DFT results

L12 Pt3In (Pm-3m), -1.6% biaxial strain in the (111) plane by DFT-PBEsol -> volume 15.6 Å³/atom [measured: unstrained Pt3In (Pm-3m): volume 15.86 Å³/atom (diffraction)]
GaN (P-6m2) by r2SCAN+rVV10 -> volume 13.2 Å³/atom [measured: GaN (P63mc): volume 11.52 Å³/atom (diffraction)]
Au₃Sn (Fm-3m, cubic) by DFT-PBEsol -> volume 18.7 Å³/atom
Ag₂FI (R-3m, rhombohedral) by PET-MAD-S 1.6 (machine-learned potential) (remark: doubtful: it relaxed to a cell whose proportions differ from the given one's by over 8%) -> volume 20.5 Å³/atom
Ni₄N (Pm-3m, cubic), (110)-plane biaxial strain: +1% by MACE-MPA-0 (machine-learned potential) -> volume 10.1 Å³/atom
Ti₄Co₇Ge₃Si₃ (R3m, rhombohedral) by PET-OMat-S (machine-learned potential) -> volume 12.8 Å³/atom
NbCl₄ (C2/m, monoclinic), pressurized to 0.5 GPa by optB88-vdW -> volume 24.0 Å³/atom [measured: NbCl4 (C2/m) at ambient pressure: volume 24.57 Å³/atom (diffraction)]
LiNbO3-type LiTaO₃, (0001)-plane biaxial strain: +1.2% by DFT-PBE -> volume 11.0 Å³/atom [measured: unstrained LiTaO3 (R3c): volume 10.56 Å³/atom (diffraction)]
InGa2P2As (P3m1), at 4 GPa by MS2 -> volume 22.0 Å³/atom
Ba₂YInSe₅ (Cmc2₁, orthorhombic), (001)-plane biaxial strain: -1% by DFT-PBEsol -> volume 28.6 Å³/atom [measured: unstrained Ba2YInSe5 (Cmc21): volume 29.37 Å³/atom (153 K, diffraction)]
FeCo₂Pt (P-6m2, hexagonal) by EAM (force field) -> volume 12.0 Å³/atom
HfZrW₂P₄ (Pmm2, orthorhombic) by CHGNet 0.3.0 (machine-learned potential) -> volume 16.3 Å³/atom
ordered Hg₀.₅Zn₀.₅S (Cm, monoclinic), -3% axial strain in the [010] direction by DFT-PBEsol -> volume 21.9 Å³/atom
Sn (Fm-3m), -1.2% uniaxial strain along [111] by GFN1-xTB (tight binding) -> volume 20.0 Å³/atom [measured: unstrained Sn (I41/amd): volume 27.06 Å³/atom (298 K, diffraction)]
cubic antiperovskite Ba₃NAs, +0.5% axial strain in the [111] direction by PET-OMat-S (machine-learned potential) -> volume 33.1 Å³/atom
GaAlAsSb (P3m1) by PET-MAD-S 1.6 (machine-learned potential) -> volume 25.9 Å³/atom
MgZrO3 (I4/mcm) by PET-MAD-S 1.6+D3(BJ) (machine-learned potential) -> volume 12.4 Å³/atom
TiS₂ (P-3m1, trigonal), (0001)-plane biaxial strain: -1.5% by r2SCAN+rVV10 -> volume 18.8 Å³/atom [measured: unstrained TiS2 (P-3m1): volume 18.96 Å³/atom (diffraction)]
gahnite (ZnAl₂O₄), (001)-plane biaxial strain: -1.2% by DFT-PBEsol -> volume 9.4 Å³/atom [measured: unstrained ZnAl2O4 (Fd-3m): volume 9.46 Å³/atom (diffraction)]
WO₃ (P-42₁m, tetragonal) by DFT-r2SCAN -> volume 14.0 Å³/atom [measured: WO3 (P21/c): volume 13.24 Å³/atom (diffraction)]
NaNb₄O₅F (P4/mmm, tetragonal), (001)-plane biaxial strain: -1% by optB88-vdW -> volume 12.9 Å³/atom
Ba₂FeSnO₆ (P4/mmm, tetragonal), -0.75% axial strain in the [001] direction by DFT-PBEsol -> volume 13.1 Å³/atom
ZrMoC2 (P4/mmm) by revPBE -> volume 11.7 Å³/atom
In₂AlGaN₄ (Cm, monoclinic) by GFN1-xTB (tight binding) -> volume 14.8 Å³/atom